Computed values

We ran B3LYP on orthorhombic CdHg₃MgSe₅ [Imm2, No. 44] (4.5 GPa) (remark: doubtful) and found that its extinction coefficient at 589 nm is 0.457 and its refractive index at 193 nm is 2.484. We ran SevenNet-l3i5 (machine-learned potential) on Mn3TeO8 [P2] and found that its volume is 10.9 Å³ per atom. We ran PET-OMat-S (machine-learned potential) on cubic TaIr₇ [Fm3̄m, No. 225] and found that its formation energy is -0.31 eV per atom. We ran DFT (PBEsol) on Cd3HfSe2Br6 [P21/c] (on the lattice of Hg3HfSe2Br6) and found that its mean distance to the nearest neighbour is 2.575 Å and its mean distance from the Cd site to its 2 nearest neighbours is 2.557 Å. We ran HSE06 hybrid DFT on tetragonal CaFeIrGe₂ [I4̄m2, No. 119] (+0.75% biaxial strain parallel to (100)) and found that its net magnetic moment is 0.65 μB per atom. When trigonal RuCoCu₂Al₆ [P3m1, No. 156] is calculated with PET-OMat-S (machine-learned potential), the lowest optical phonon at the zone centre (negative if imaginary) is 95.05 cm⁻¹. We ran DFT-LDA on trigonal HfW₄Se₁₀ [P3̄m1, No. 164] and found that its density of states within about 0.4 eV of the Fermi level is 0.461 states/eV per atom. When orthorhombic TaVO₅ [Pmc2₁, No. 26] is calculated with PET-OMat-S (machine-learned potential) (remark: doubtful: it relaxed to a cell whose proportions differ from the given one's by over 8%), the volume is 16.3 Å³ per atom. Measurements on TaVO5 (Pnma) find a volume of 16.19 Å³/atom (diffraction). When trigonal Nb₂C [P3̄m1, No. 164] ((112̄0) plane strained biaxially by +2%, remaining dimensions unchanged) is calculated with vdW-DF2, the density of states within about 0.2 eV of the Fermi level is 0.417 states/eV per atom, the mean Fermi velocity is 2.830 10⁵ m/s, the energy relative to the unstrained cell is 16.56 meV/atom and the mean in-plane stress, positive in tension is 8.616 GPa. When monoclinic GeSi₅ [P2/c, No. 13] (+1% biaxial strain parallel to (001)) is calculated with MS2, the mean electron effective mass is 0.29 electron masses. When rhombohedral Bi₃S₄ [R3̄m, No. 166] (+1.6% biaxial strain parallel to (0001)) is calculated with HISS, the theoretical band gap is 0.00 eV. We ran MACE-MPA-0 (machine-learned potential) on monoclinic RuCo₆ [C2/m, No. 12] (+0.5% biaxial strain parallel to (100)) and found that its volume is 11.5 Å³ per atom. We ran DFT (PBEsol) on monoclinic Pb₆Cd₄Se₄TeS₅ [Pm, No. 6] (remark: doubtful: the gap is so narrow that the bands may be inverted) and found that its hole mass (harmonic mean over directions) is 0.253 m_e. We ran r2SCAN meta-GGA on cubic RbVN₂ [Fd3̄m, No. 227] (remark: doubtful) and found that its hole mass (harmonic mean over directions) is 0.288 m_e. We ran PET-OMat-S (machine-learned potential) on CsNpAgS3 [Cmcm] and found that its volume is 28.2 Å³ per atom. In experiments on it, the volume is 26.86 Å³/atom (100 K, diffraction). We ran rVV10 on monoclinic C₄Se₆ [P2₁/c, No. 14] (2 GPa) and found that its lattice constant a is 6.015 Å, its lattice constant b is 6.736 Å, its lattice constant c is 10.46 Å, its density is 4.260 g/cm³, its mean distance to the nearest neighbour is 1.760 Å and its shortest distance from C to its first shell of neighbours is 1.357 Å.